Computed values

Within r2SCAN, GeSiCSn [No. 156] is found to have an electronic density of states near the Fermi level (within about 0.2 eV) of 0.041 states/eV per atom.

Hf4CN3 [No. 166] was studied in PBEsol, where its electronic density of states near the Fermi level (within about 0.2 eV) equals 0.273 states/eV per atom.

AuPdSi2 [Cmcm] was studied in PBE, where its electronic density of states near the Fermi level (within about 0.2 eV) equals 0.406 states/eV per atom.

Within LDA, Ga3AlN3Sb [No. 156] is found to have an electronic density of states near the Fermi level (within about 0.2 eV) of 0.153 states/eV per atom.

Within r2SCAN, LaAg2 [No. 74] (keeping the LaZn2 lattice) is found to have an electronic density of states near the Fermi level (within about 0.2 eV) of 0.673 states/eV per atom.

Within r2SCAN+rVV10, ScBN2 [P-6m2] (on the lattice of AlBN2) is found to have an electronic density of states near the Fermi level (within about 0.2 eV) of 0.248 states/eV per atom and a Fermi-surface average of vF of 2.994 10⁵ m/s.

Within revTPSS, RuPt2NiSi4 [No. 6] is found to have an electronic density of states near the Fermi level (within about 0.2 eV) of 0.361 states/eV per atom.

CoNiGeSi [No. 11] (uniaxial ε_[001] = +2.25%, ε⊥ = 0) was studied in PBE, where its electronic density of states near the Fermi level (within about 0.2 eV) equals 0.385 states/eV per atom.

Within WC, Ta4NbHfC4 [No. 12] is found to have an electronic density of states near the Fermi level (within about 0.2 eV) of 0.308 states/eV per atom.

Ba3Hf3Al2 [No. 115] (P = 1.5 GPa) was studied in SCAN, where its electronic density of states near the Fermi level (within about 0.2 eV) equals 1.120 states/eV per atom.

Within RPBE, VCo3N [Pm-3m] is found to have an electronic density of states near the Fermi level (within about 0.2 eV) of 1.009 states/eV per atom, an electron spin polarization in an energy window around EF of 35.89 % and a largest atomic spin magnetic moment of 1.395 μB.

PtNi5Si3 [No. 38] (ε_biax = -2.4% in the (001) plane) was studied in PBE, where its electronic density of states near the Fermi level (within about 0.2 eV) equals 0.274 states/eV per atom.

MoReSe4 [No. 187] (keeping the MoReS4 lattice) was studied in rVV10 (remark: doubtful), where its electronic density of states near the Fermi level (within about 0.2 eV) equals 0.517 states/eV per atom.

LaAu [No. 63] (ε_biax = -0.5% in the (001) plane) was studied in r2SCAN, where its electronic density of states near the Fermi level (within about 0.2 eV) equals 0.673 states/eV per atom, its Fermi-surface average of vF equals 4.779 10⁵ m/s, its total energy per atom referenced to zero strain equals 0.313 meV/atom and its half-trace of the in-plane stress tensor (compression negative) equals -0.405 GPa.

Within LDA, ordered VS0.5Se1.5 [No. 156] (ε_biax = -2% in the (0001) plane) is found to have an electronic density of states near the Fermi level (within about 0.2 eV) of 0.910 states/eV per atom, an electron spin polarization in an energy window around EF of -4.35 % and a largest atomic spin magnetic moment of 0.377 μB.

Cd3B2Pb3C2 [P-6m2] was studied in revPBE, where its electronic density of states near the Fermi level (within about 0.2 eV) equals 0.423 states/eV per atom.

Within PBE, AuCdSn2 [P-6m2] (+2.4% uniaxial strain along [11-20], other dimensions held) is found to have an electronic density of states near the Fermi level (within about 0.2 eV) of 0.472 states/eV per atom, a total energy per atom referenced to zero strain of 3.051 meV/atom and a uniaxial stress σ (positive in tension) of 1.559 GPa.

Within WC, CdTaO3 [No. 221] (keeping the HgTaO3 lattice) is found to have an electronic density of states near the Fermi level (within about 0.2 eV) of 0.395 states/eV per atom.

FeB-type MnB [No. 62] was studied in PBE, where its electronic density of states near the Fermi level (within about 0.2 eV) equals 0.492 states/eV per atom, its electron spin polarization in an energy window around EF equals 28.46 % and its largest atomic spin magnetic moment equals 1.898 μB.

Mo2CuAl [No. 123] was studied in r2SCAN, where its electronic density of states near the Fermi level (within about 0.2 eV) equals 0.447 states/eV per atom and its Fermi-surface average of vF equals 6.124 10⁵ m/s.

Within PBEsol, ZrN [No. 194] (ε_[11-20] = -1.5%, uniaxial) is found to have an electronic density of states near the Fermi level (within about 0.2 eV) of 0.264 states/eV per atom.

Within r2SCAN, ZrCrN2 [No. 187] (remark: not the ground state) is found to have an electronic density of states near the Fermi level (within about 0.2 eV) of 0.330 states/eV per atom, a Fermi-surface average of vF of 4.733 10⁵ m/s, an electron spin polarization in an energy window around EF of 14.92 % and a largest atomic spin magnetic moment of 3.195 μB.

Cu2NiSn [Amm2] (+0.75% uniaxial strain along [100]) was studied in PBEsol, where its electronic density of states near the Fermi level (within about 0.2 eV) equals 0.430 states/eV per atom, its total energy per atom referenced to zero strain equals 0.393 meV/atom and its uniaxial stress σ (positive in tension) equals 1.307 GPa.

RuNbO4 [No. 65] (ε_biax = +2% in the (001) plane) was studied in PBE, where its electronic density of states near the Fermi level (within about 0.2 eV) equals 0.551 states/eV per atom, its electron spin polarization in an energy window around EF equals -40.58 %, its largest atomic spin magnetic moment equals 0.765 μB and its half-trace of the in-plane stress tensor (compression negative) equals 2.976 GPa.

Within PBE, FePtPdNi [No. 65] (ε_biax = -0.75% in the (001) plane) is found to have an electronic density of states near the Fermi level (within about 0.2 eV) of 1.065 states/eV per atom, an electron spin polarization in an energy window around EF of -53.30 %, a largest atomic spin magnetic moment of 3.029 μB, a total energy per atom referenced to zero strain of 1.796 meV/atom and a half-trace of the in-plane stress tensor (compression negative) of -2.499 GPa.

Within LDA, Pt3Zn3Ge2 [No. 6] is found to have an electronic density of states near the Fermi level (within about 0.2 eV) of 0.321 states/eV per atom.

Within PBEsol, ordered Nb0.75Ta0.25C [No. 166] (keeping the Zr3TaC4 lattice) is found to have an electronic density of states near the Fermi level (within about 0.2 eV) of 0.433 states/eV per atom.

WMo3N4 [P-6m2] (+3% uniaxial strain along [1-100]) was studied in r2SCAN+rVV10, where its electronic density of states near the Fermi level (within about 0.2 eV) equals 0.345 states/eV per atom.

body-centered cubic Ni was studied in LDA, where its electronic density of states near the Fermi level (within about 0.2 eV) equals 1.666 states/eV per atom, its Fermi-surface average of vF equals 2.632 10⁵ m/s, its electron spin polarization in an energy window around EF equals -66.59 %, its largest atomic spin magnetic moment equals 0.555 μB and its structural energy difference ΔE relative to the fcc phase equals 110.5 meV/atom. Experiment gives Ni (Fm-3m) an ordered moment of 0.6 μB (for Ni, reduced to saturation at 0 K).

CoNi2Si6 [Immm] (+0.75% biaxial strain in the (001) plane) was studied in PBEsol, where its electronic density of states near the Fermi level (within about 0.2 eV) equals 0.152 states/eV per atom, its total energy per atom referenced to zero strain equals 1.431 meV/atom and its half-trace of the in-plane stress tensor (compression negative) equals 2.511 GPa.

B82 Ni2In was studied in PBE (remark: doubtful: the average over energy may be far from the value at the Fermi level itself, and can even change the other way), where its electronic density of states near the Fermi level (within about 0.2 eV) equals 0.620 states/eV per atom.

VHfTa2Si2 [No. 38] (P = 6 GPa) was studied in LDA, where its electronic density of states near the Fermi level (within about 0.2 eV) equals 0.686 states/eV per atom.